Formula & Symmetry & Case & experiment & Theory & Result \\
\hline
Mg2TiGeO6 & C2/m & - & - & mBJ & calculated minimum vertical band gap 3.453 eV \\
C8H6BrN3O2 & P-1 & at 1 GPa & - & HSE06+D3(BJ) & calculated minimum vertical band gap 3.917 eV \\
alpha-BaCu2Se2 & - & +2.4% biaxial strain in the (001) plane, other dimensions held & unstrained BaCu2Se2 (Pnma): band gap = 1.63 eV (diffuse reflectance) & evGW0@r²SCAN & calculated minimum vertical band gap 1.175 eV \\
NaLiMgZrSe4 & P2/m & -1.5% uniaxial strain along [100] & - & revPBE0 & calculated minimum vertical band gap 2.010 eV \\
Pb2CdS2Se & Imm2 & - & - & TASK & calculated minimum vertical band gap 2.077 eV \\
Zr3Pt4As4 & I-42m & - & - & HISS & calculated minimum vertical band gap 1.296 eV; orientationally averaged effective hole mass (harmonic average) 0.304 m0 \\
BaGe7P12 & R-3 & +2% biaxial strain in the (0001) plane & - & HSE06 & calculated minimum vertical band gap 1.725 eV \\
C18H10Cl2O2S2 & P21/c & - & - & r²SCAN+D3(BJ) & calculated minimum vertical band gap 1.280 eV \\
Ga2STe2 & C2/m & +1.2% shear strain between [001] and [010] & - & LDA & calculated minimum vertical band gap 0.875 eV \\
SrHfS3 & I4/mcm & - & - & DD-RSH-CAM & calculated minimum vertical band gap 2.187 eV \\
CsRbNaAs & P63mc & at 2 GPa & - & DD-r²SCANH & calculated minimum vertical band gap 1.461 eV \\
C4OS5 & Pc & at 2 GPa & - & HSE12s & calculated minimum vertical band gap 2.222 eV; orientationally averaged effective hole mass (harmonic average) 1.434 m0 \\
Ca4Sn3O10 & I4/mmm & - & - & mBEEF & calculated minimum vertical band gap 3.140 eV \\
Ta2O5 (tantalum(V) oxide) & C2/m & -2.25% biaxial strain in the (010) plane, other dimensions held & unstrained Ta2O5 (Amm2): band gap = 4.0 eV (powder, diffuse reflectance) & DD-RSH-CAM & calculated minimum vertical band gap 6.467 eV \\
Mg2PbZn2Te5 & R3m & - & - & r²SCAN0 & calculated minimum vertical band gap 2.782 eV \\
S & C2/c & -1.5% biaxial strain in the (100) plane & - & TPSSh & calculated minimum vertical band gap 3.274 eV \\
cubic lanthanum aluminum oxide & - & - & LaAlO3 (R-3c): band gap = 5.6 eV (single crystal, optical measurement) & PBE0@PBE & calculated minimum vertical band gap 6.028 eV \\
CsInMo2O8 & P-3m1 & - & - & HSE06 & calculated minimum vertical band gap 5.873 eV \\
CuAu-ordered copper indium sulfide & - & -0.5% uniaxial strain along [110] & unstrained CuInS2 (I-42d): band gap = 1.5 eV (optical absorption and thermoreflectance) & MS2 & calculated minimum vertical band gap 0.160 eV \\
ScNiO3 & Pnma & spins alternating (001) planes & - & HSE06 & calculated minimum vertical band gap 1.810 eV; largest local spin magnetic moment μ_spin 0.835 μB \\
Al2PSb & P3m1 & on the lattice of Ga2PSb & - & r²SCAN-L & calculated minimum vertical band gap 0.580 eV \\
Sr2Sc2O5 & P4/mmm & - & - & HSE06 & calculated minimum vertical band gap 3.490 eV; median optical transition energy 9.635 eV \\
cubic potassium tantalum oxide & - & +1.5% shear strain between [110] and [001] & unstrained KTaO3 (Pm-3m): smallest direct gap = 4.35 eV (single crystal, spectroscopic ellipsometry) & LDA & calculated minimum vertical band gap 2.646 eV \\
zircon-type scandium vanadate & I41/amd & -1.2% uniaxial strain along [001] & unstrained ScVO4 (I41/amd): optical gap = 3.49 eV (77 K, lowest band of the luminescence excitation spectrum) & HSE06 & calculated minimum vertical band gap 4.292 eV; median optical transition energy 8.621 eV; strain energy 1.424 meV atom⁻¹; uniaxial stress σ (positive in tension) -3.184 GPa \\